Cd2SSe (R-3m) by SCAN (remark: doubtful: so small a gap may close between the k-points) => calculated energy band gap 0.09 eV
calcite-type FeBO3 (R-3c) by GGA-PBEsol (remark: not the ground state) => lowest zone-centre optic mode frequency (negative when imaginary) 195.8 cm⁻¹
Lu4AsPSe3 (No. 187) by PET-MAD-S 1.6 (machine-learned potential) => average volume per atom 25.7 A^3/atom
ordered In0.75Ga0.25P (No. 160), on the lattice of In3GaAs4 by r²SCAN => mean nearest-neighbour distance 2.565 Å, average distance from the P site to its 4 nearest neighbors 2.601 Å
Ga2NP (No. 187) by PBE+D3(BJ) (remark: doubtful) => c 5.688 Å
Ge2Sc2O5 (No. 164), on the lattice of Ge2Ga2O5 by LDA => calculated minimum direct band gap 0.540 eV
ZnPdAl2 (Fm-3m) by GGA-PBE (remark: without LO-TO splitting) => highest-frequency Γ mode without LO–TO splitting 223 cm⁻¹
LaMnSi2 (No. 63) by AM05 => density of electronic states g(E) within roughly 0.2 eV on either side of the Fermi level 0.475 states/eV per atom, spin polarization near the Fermi level -23.51 %, maximum atom-resolved spin moment 1.879 μB [lab value: ordered moment = 2.07 μB (for Mn, give or take 0.19, at 2 K, by neutron diffraction, on a powder)]
MnCoSb4 (No. 10) by GGA-PBE => DOS at the Fermi level 0.420 states/eV per atom, spin polarization near the Fermi level -35.00 %, maximum atom-resolved spin moment 2.124 μB
MnSiO3 (R3c), at 2.5 GPa by rigid-ion Morse (force field) => average volume per atom 9.1 A^3/atom [lab value: MnSiO3 (P-1) at ambient pressure: volume = 11.50 Å³/atom (diffraction)]
ordered Sn0.375Si0.625 (No. 15) by PW91 => electron effective mass 0.15 m0
CaHfO2S (P4/mmm) by SevenNet-l3i5 (machine-learned potential) => lowest zone-centre optic mode frequency (negative when imaginary) -200.4 cm⁻¹